Computed values

| Formula | Symmetry | Case | Functional | Remark | Result | lab value |
|---|---|---|---|---|---|---|
| Cs3NiO2(O2) | P-1 | - | r2SCAN+U | the magnetic order is undecided | largest atomic magnetic moment 0.83 μB; magnetization 0.06 T; FM stabilisation energy against the most favourable competing order 0.0 meV per magnetic atom | - |
| TiW2Be2C4 | No. 166 | spin-unpolarized | HSE | - | ΔEf -0.40 eV per atom | - |
| MnSi(BO3)2 | No. 148 | - | r2SCAN+U | - | density 3.84 g/cc; decomposition energy ΔEd (compound minus competing phases) 59 meV/atom | - |
| WB6O12(011) | No. 58 | - | r²SCAN | - | surface energy γ 0.61 J/m² | - |
| Mg16Cr3S19 | No. 166 | - | r²SCAN | - | ΔEf -1.54 eV per atom | - |
| Mg2WBe3C4(20-21) | No. 164 | - | r²SCAN | - | surface energy γ 1.53 J/m² | - |
| NaDy3Mn4B16 | No. 6 | - | r²SCAN | 4f moments left out | magnetization M 0.00 μ_B/atom | - |
| CaNi3CoO8 | R-3m | - | r2SCAN+U | the magnetic order is undecided | largest atomic magnetic moment 0.53 μB; magnetization 0.08 T; absolute spin polarisation at the Fermi level 100 %; FM stabilisation energy against the most favourable competing order 1 meV per magnetic atom | - |
| TmYO2(O2) | Cm | (201) surface | r²SCAN | - | surface energy γ 1.13 J/m² | - |
| CsBiSb | C2/m | - | r2SCAN+rVV10 | - | density 5.81 g/cc; decomposition energy ΔEd (compound minus competing phases) 32 meV/atom; E_coh 2.43 eV per atom | - |
| ZnGaGeN3 | P21 | - | HSE | - | computed min. direct gap 3.10 eV; computed band gap in the presence of spin-orbit coupling 3.10 eV | ZnGaGeN3 (alloy, P63mc): band gap 3.03 eV (diffuse reflectance) |
| ZnGa2ON2 | No. 156 | temperature: 300 | r2SCAN+rVV10 | - | lattice thermal conductivity κL in the c direction at room temperature from the phonon BTE with the r2SCAN functional 33.63 W/mK | - |
| In2TeSe | No. 160 | - | r2SCAN+rVV10 | - | density 5.56 g/cc; decomposition energy ΔEd (compound minus competing phases) 19 meV/atom; E_coh 3.15 eV per atom | - |
| KZnGa3P4 | No. 160 | temperature: 300 | Boltzmann equation in PET-MAD, on a structure that the potential relaxed and DFT didn't | - | average lattice thermal conductivity at room temperature from the Boltzmann transport equation with a machine-learned potential 8.02 W/mK; highest principal lattice thermal conductivity at room temperature from the Peierls–Boltzmann equation with a machine-learned force field 11.18 W/mK; phonon thermal conductivity κph in the direction where it is lowest, from the Boltzmann equation with an ML potential at room temperature 1.71 W/mK; MLIP-based Boltzmann-transport lattice thermal conductivity anisotropy (highest/lowest direction) at room temperature 6.56; isotopically pure mean κL at room temperature (MLIP, BTE) 8.30 W/mK; average phonon broadening relative to mode frequency at room temperature from the BTE with a machine-learning force field 1.10 % | - |
| YC | No. 12 | - | r2SCAN+rVV10, for the best-conducting or the mean polarisation | above a zero of ε1 at 2.05 eV that is too damped to count | lowest plasmon excitation energy (polarization-averaged or polarized along the best-conducting direction) 13.69 eV | - |
| RaCdSiS4 | No. 40 | - | r2SCAN+rVV10 | - | density 4.36 g/cc; decomposition energy ΔEd (compound minus competing phases) 1 meV/atom; E_coh 4.21 eV per atom | - |
| Ba7Ru2O12 | No. 18 | - | r²SCAN | - | largest atomic magnetic moment 1.60 μB; magnetization 0.00 T; FM stabilisation energy against the most favourable competing order -5 meV per magnetic atom | - |
| SnSiF6 | R-3m | - | HSE06+D3 | - | magnetization M 0.00 μ_B/atom | - |
| ZrNb2 | P63/mmc | - | isotropic Eliashberg theory in r2SCAN | - | superconducting critical temperature Tc (isotropic Migdal–Eliashberg, r2SCAN, with any spin–orbit coupling correction) 7.4 K | - |
| Li3MgSi4 | C2 | - | linear response in r2SCAN | - | λ 0.66 | - |
| Al4V2O11 | No. 2 | - | HSE | - | computed min. direct gap 3.92 eV | - |
| Cs4Te3SeS2 | P1 | - | DD-r2SCANH with spin-orbit coupling | - | computed E_gap 2.01 eV | - |
| TaV2P | Cmcm | (131) surface | r²SCAN | - | surface energy γ 2.69 J/m² | - |
| Hf4InGaC2(10-11) | No. 187 | - | GGA-PBEsol | - | surface energy γ 2.19 J/m² | - |